Calculated properties

ordered Hg₀.₁₂₅Zn₀.₈₇₅S₀.₇₅Se₀.₂₅ (space group No. 156) | GLLB-SC | calculated direct band gap 2.025 eV
rock-salt MgSe (space group Fm-3m), -3% uniaxial strain along [111], other dimensions held | r2SCAN meta-GGA | calculated direct band gap 3.446 eV [measured: unstrained MgSe (zinc blende, F-43m): band gap = 4.05 eV (300 K)]
tetragonal scheelite BiVO4 (space group I41/a), -1.5% biaxial strain in the (110) plane | HSE06 hybrid DFT | calculated direct band gap 3.302 eV
BN (boron nitride) (space group No. 216), shear strain of +1.5% between the [110] and [001] directions | LAK | calculated direct band gap 9.445 eV [measured: BN (hexagonal (layered), P63/mmc): smallest direct gap = 6.42 eV (film, 300 K, photocurrent excitation spectroscopy)]
ordered In₀.₅Al₀.₅P₀.₅As₀.₅ (space group No. 25), (001) in-plane biaxial strain of +3%, no out-of-plane cell relaxation | HSE06 hybrid DFT | calculated direct band gap 1.532 eV
KSnH (space group No. 11) | r2SCAN meta-GGA | calculated direct band gap 0.657 eV
Zn₃GaAlO₆ (space group No. 160) | HSE06 hybrid DFT | calculated direct band gap 3.156 eV | harmonic average of the effective mass of holes over crystal directions 1.213 m_0
Tl₂SrSnTe₄ (space group No. 121) | LDA (VWN) | calculated direct band gap 0.643 eV
LiO (lithium peroxide) (space group No. 189), +3% strain along the [11̄00] axis, no transverse cell relaxation | HSE06 hybrid DFT | calculated direct band gap 5.106 eV [measured: unstrained LiO (P63/mmc): optical gap = 3.0 eV (powder, 295 K, UV/Vis diffuse reflectance)]
MgO₂ (magnesium peroxide) (space group No. 205) | HSE06 hybrid DFT | calculated direct band gap 6.424 eV [measured: MgO2 (Pa-3): optical gap = 4.41 eV (nanostructure, UV-Vis absorption)]
Cd2AgAlTe4 (space group I-42m) | r²SCANh | calculated direct band gap 1.873 eV
ordered Ba₀.₅Ca₀.₅S (space group No. 194) | PBEsol+D3(BJ) | calculated direct band gap 2.490 eV
CsAlSe₃ (space group No. 9), (001) in-plane biaxial strain of +1.6%, no out-of-plane cell relaxation | HSE06 hybrid DFT | calculated direct band gap 2.923 eV
CaSn₂O₅ (space group No. 63) | HSE06 hybrid DFT | calculated direct band gap 3.356 eV
CsKS (space group No. 131), in the CsRbS lattice | GAM | calculated direct band gap 1.589 eV
Ga₂AlN₃ (space group No. 119), pressure: 7.5 GPa | TASK | calculated direct band gap 3.856 eV [measured: Ga2AlN3 (alloy, P63mc): band gap = 4.09 eV (film, photoluminescence peak)]
ordered In₀.₂₅Ga₀.₂₅Al₀.₅N (space group No. 111), pressure: 10 GPa | DFT (PBEsol) | calculated direct band gap 2.178 eV
Li3PSe4 (space group Pmn21), at 1.5 GPa | evGW0@r²SCAN | calculated direct band gap 3.759 eV
SrAl₄O₇ (strontium dialuminate) (space group No. 15), under uniaxial strain of -2% in the [010] direction | DD-r²SCANH | calculated direct band gap 7.871 eV [measured: SrAl4O7 (C2/c): optical gap = 5.11 eV (powder, doped with 15% Dy3+, combustion synthesis, UV absorption)]
B₂AsN (space group No. 115), +1.5% equibiaxial strain in (001) | HISS | calculated direct band gap 1.255 eV | strain-induced change in total energy 6.315 meV atom⁻¹ | mean in-plane stress σ∥ (positive = tensile) 7.106 GPa
RaAs₂O₆ (space group No. 162) | HSE06 hybrid DFT | calculated direct band gap 5.467 eV
Ge4S7O (space group P1) | HISS | calculated direct band gap 4.031 eV
wurtzite zinc sulfide (space group No. 186), shear strain of +1.5% between the [0001] and [11̄00] directions | HSE06 hybrid DFT | calculated direct band gap 3.442 eV [measured: unstrained ZnS (2H, P63mc): band gap = 3.91 eV (2 K, gap at Gamma)]
Al₂CO (aluminum monoxycarbide) (space group No. 166), pressure: 6 GPa | HSE06 hybrid DFT | calculated direct band gap 1.892 eV
C40 chromium disilicide (space group No. 180), -2% equibiaxial strain in (0001) | HSE06 hybrid DFT | calculated direct band gap 1.716 eV | strain-induced change in total energy 14.81 meV atom⁻¹ | mean in-plane stress σ∥ (positive = tensile) -10.76 GPa [measured: unstrained CrSi2 (P6222): smallest direct gap = 0.67 eV (optical absorption)]
Au₂CdSnS₃Se (space group No. 8), in the Ag₂CdSnS₃Se lattice | HSE06 hybrid DFT | calculated direct band gap 1.336 eV
GaBP₂ (space group No. 160), under uniaxial strain of +3% in the [11̄00] direction | HSE03 | calculated direct band gap 1.560 eV
SrIn₂I₄ (space group No. 12), -2.4% equibiaxial strain in (010) | HSE06 hybrid DFT | calculated direct band gap 2.922 eV
Ba₂SrHf₂O₇ (space group No. 139) | DFT-LDA | calculated direct band gap 3.630 eV
BaAl2B2O7 (space group R32) | DD-PBE0 | calculated direct band gap 6.040 eV [measured: optical gap = 6.19 eV]
MgZrO₃ (magnesium zirconate) (space group No. 167) | r2SCAN meta-GGA (remark: doubtful: two programs disagree under PBEsol) | calculated direct band gap 4.728 eV
RbAu (rubidium auride) (space group No. 225), in the CsAu lattice | GLLB-SC | calculated direct band gap 5.916 eV